Calculated properties

| Formula | Space group | System | Method | Remark | Highest phonon wavenumber at q = 0 (without LO–TO splitting) [cm^-1] | measured |
|---|---|---|---|---|---|---|
| L12 ZrIr₃ | Pm-3m, cubic | - | PET-OMAD-S (machine-learned potential) | without LO-TO splitting | 209 | - |
| VFeSb | F-43m | at 2 GPa | DFT (PBEsol) | without LO-TO splitting | 289 | - |
| MgZnO₂ | P-6m2, hexagonal | -1% uniaxial strain along [1-100] | rigid-ion Morse (force field) | without LO-TO splitting | 632 | - |
| rock-salt hafnium nitride | - | - | PET-OMAD-S (machine-learned potential) | without LO-TO splitting | 518 | - |
| hexagonal tungsten carbide | - | +3% biaxial strain in the (0001) plane | DFT (PBEsol) | without LO-TO splitting | 584 | - |
| rock-salt calcium selenide | - | at 1 GPa | DFT (PBEsol) | without LO-TO splitting | 190 | CaSe (Fm-3m) at ambient pressure: highest zone-centre phonon = 168 cm⁻¹ (single crystal, infrared reflection) |
| B3 beryllium selenide | - | at 12 GPa | PET-OMAD-S (machine-learned potential) | without LO-TO splitting | 604 | BeSe (F-43m): highest zone-centre phonon = 501 cm⁻¹ (film, Raman scattering) |
| SnHgS₂ | P-4m2, tetragonal | - | PET-OMAD-S (machine-learned potential) | without LO-TO splitting | 234 | - |
| Mo₂RhCu | P4mm, tetragonal | - | PET-OMat-S (machine-learned potential) | without LO-TO splitting | 224 | - |
| RbO₃Cl | R3m, rhombohedral | - | DFT (PBEsol) | without LO-TO splitting | 899 | - |
| alpha-germanium telluride | R3m, rhombohedral | -1% biaxial strain in the (0001) plane | DFT (PBEsol) | without LO-TO splitting | 129 | unstrained GeTe (rhombohedral, R3m): highest zone-centre phonon = 140 cm⁻¹ (A1 mode, Raman) |
| O3-NaScO₂ | - | - | DFT (PBEsol) | without LO-TO splitting | 528 | - |
| B₂NAs | P-4m2, tetragonal | -3% uniaxial strain along [110] | DFT (PBEsol) | without LO-TO splitting | 841 | - |
| hexagonal hafnium diboride | - | at 5 GPa | DFT (PBEsol) | without LO-TO splitting | 841 | - |
| Heusler MgNi₂In | Fm-3m, cubic | - | DFT (PBEsol) | without LO-TO splitting | 288 | - |
| Ta₃Ru₂Al | P4/mmm, tetragonal | - | DFT (PBEsol) | without LO-TO splitting | 290 | - |
| 2H-LiNbS₂ | P6₃/mmc, hexagonal | at 12 GPa | DFT (PBEsol) | without LO-TO splitting | 549 | - |
| tetragonal hafnium dihydride | - | - | DFT (PBEsol) | without LO-TO splitting | 1383 | - |
| diamond cubic silicon | Fd-3m, cubic | at 1.5 GPa | DFT (PBEsol) | without LO-TO splitting | 516 | Si (diamond cubic, Fd-3m) at ambient pressure: highest zone-centre phonon = 520 cm⁻¹ (single crystal, micro-Raman) |
| RuMo | R-3m, rhombohedral | on the lattice of RuRh | MACE-MPA-0 (machine-learned potential) | without LO-TO splitting | 168 | - |
| rock-salt lithium bromide | - | at 15 GPa | PET-OMAD-S (machine-learned potential) | without LO-TO splitting | 329 | LiBr (Fm-3m): highest zone-centre phonon = 171 cm⁻¹ (film, 295 K, far-infrared transmission minimum) |
| ZrTiN | Pmn21 | - | r2SCAN meta-GGA | without LO-TO splitting | 571 | - |
| GaAl2N3 | P3m1 | - | DFT (PBEsol) | without LO-TO splitting | 773 | - |
| tetragonal BaCu₂S₂ | - | - | DFT (PBEsol) | without LO-TO splitting | 301 | - |
| beryllium | P6₃/mmc, hexagonal | at 3 GPa | PET-OMAD-S (machine-learned potential) | without LO-TO splitting | 728 | - |
| rhombohedral aluminum carbide | R-3m, rhombohedral | -2.4% biaxial strain in the (0001) plane, other dimensions held | PET-OMat-S (machine-learned potential) | without LO-TO splitting | 837 | Al4C3 (R-3m): highest zone-centre phonon = 864 cm⁻¹ (the highest of six Raman-active modes, at room temperature, by Raman spectroscopy, on a powder) |
| TaScS₂ | P-6m2, hexagonal | - | DFT (PBEsol) | without LO-TO splitting | 424 | - |
| SrMg₂Sb₂ | P-3m1, trigonal | -2% biaxial strain in the (0001) plane | DFT (PBEsol) | without LO-TO splitting | 249 | - |
| L12 scandium trialuminide | Pm-3m, cubic | - | PET-OMAD-S (machine-learned potential) | without LO-TO splitting | 326 | - |
| c-boron arsenide | - | at 12 GPa | DFT (PBE) | without LO-TO splitting | 733 | BAs (zinc blende, F-43m) at ambient pressure: highest zone-centre phonon = 698 cm⁻¹ (single crystal, 294 K, Raman spectroscopy) |
| ZrTiHf₂N₄ | I-4m2, tetragonal | - | PET-MAD-S 1.6 (machine-learned potential) | without LO-TO splitting | 548 | - |
| half-Heusler ScPtSb | - | - | PET-OMAD-S (machine-learned potential) | without LO-TO splitting | 226 | - |